With LDA, we obtain for ordered Sn$_{0.5}$Si$_{0.5}$O$_{2}$(010) surface (Cmmm) (12.7 Å film) a mean nearest-neighbour distance of 1.831 Å, a film thickness measured between the outermost atomic centers of 11.99 Å and a minimum nearest-neighbour distance of 1.731 Å. With PBEsol, we obtain for a Pt$_{Pd}$ center in ThPd (Pnma) (1 in 16) a N(E) within ~0.4 eV of E$_{F}$ of 0.877 states/eV per atom. Calculations on beta-silicon nitride with r²SCAN+D4 (remark: doubtful: it includes the strain energy of another functional's geometry) yield a formation energy from the elements of -1.4 eV/atom. In experiments on it, the formation enthalpy is -828 kJ/mol (powder, 298.15 K, fluorine combustion calorimetry). With SevenNet-0 (machine-learned potential), we obtain for TiTa$_{2}$(0001) surface (P$\bar{3}$m1) (8.5 Å film) an E$_{surf}$ of 2.7 J/m^2. With rev-vdW-DF2, we obtain for YGaAlN$_{3}$ (P2$_{1}$) a calculated E$_{gap}$ of 2.4 eV. With PBE, we obtain for InGa$_{4}$AlN$_{6}$ (Cm) a cell parameter a of 5.651 Å, a lattice constant b of 9.783 Å and a unit-cell edge length c of 5.296 Å. Calculations on SnTiO$_{4}$(110) surface (I4$_{1}$md) (4.7 Å film) with rigid-ion Morse (force field) yield an E$_{surf}$ of 1.9 J/m^2. With PW91, we obtain for a (010) slab of cobalt monoboride (CoB) (Pnma) (9.1 Å film) (remark: doubtful: it includes the strain energy of another functional's geometry) an E$_{surf}$ of 3.0 J/m^2. Calculations on ilmenite-type zinc metatitanate(0001) surface (18.4 Å film) with MACE-MPA-0 (machine-learned potential) yield an E$_{surf}$ of 0.6 J/m^2. Calculations on epsilon-Au$_{3}$In(100) surface (7.1 Å film) with PBEsol yield a work function of 4.9 eV. With PBE, we obtain for Ta$_{2}$NbRu$_{3}$(110) surface (P4/mmm) (8.7 Å film) a work function of 4.5 eV. Calculations on RuNiGe$_{4}$(11$\bar{2}$0) surface (R$\bar{3}$m) (4.1 Å film) with PBE (remark: doubtful: it includes the strain energy of another functional's geometry) yield an E$_{surf}$ of 0.8 J/m^2.